First-principles data

hexagonal lithium peroxide, (11-20) biaxial strain, ε = +3% by GGA-PBEsol => mean atomic volume 8 Å³ per atom [measured: unstrained LiO (P63/mmc): volume 8.47 Å³/atom (diffraction)]
cubic ordered ZnTe$_{0.25}$Se$_{0.75}$ in P-43m, #215 by vdW-DF-cx => bulk elastic modulus 59 GPa
tetragonal titanium monosulfide (TiS) in P4/nmm, #129, keeping the ZrS lattice by GGA-PBEsol => density of states N(E) averaged over approximately E$_F$ ± 0.2 eV 1.007 states/eV per atom, ⟨v$_F$⟩ 3.709 10⁵ m/s, isotropically averaged Drude plasma energy 5.310 eV, ab-plane unscreened plasma frequency 6.392 eV, ω$_p$ ∥ c 1.693 eV, (ρλ)_avg over directions 8.299 10⁻¹⁶ Ω m²
cubic magnesium silicide (Mg$_2$Si) in Fm-3m, #225, -0.75% strain applied along the [110] axis by GGA-PBEsol => aggregate shear-wave velocity V$_S$ 4.709 km/s, elastic Debye temperature θ$_D$ 560.9 K [measured: unstrained Mg2Si (Fm-3m): Debye temperature 570 K (from elastic constants, resonant ultrasound)]
trigonal AlIn$_2$As$_3$ in P3m1, #156 by GGA-PBEsol => bulk elastic modulus 60 GPa
tetragonal germanium dioxide, (001) biaxial strain, ε = -0.75% by revPBE => calculated lowest direct band-gap energy E$_{dir}$ 1.470 eV [measured: unstrained GeO2 (rutile, P42/mnm): band gap 4.68 eV (10 K, optical absorption)]
9R lithium by WC (remark: doubtful: it includes the strain energy of another functional's geometry) => energy relative to bcc -2.26 meV atom⁻¹
marcasite-type osmium diantimonide by LDA => calculated band-gap energy 0.3 eV [measured: band gap 0.21 eV (powder, 298 K, diffuse reflectance)]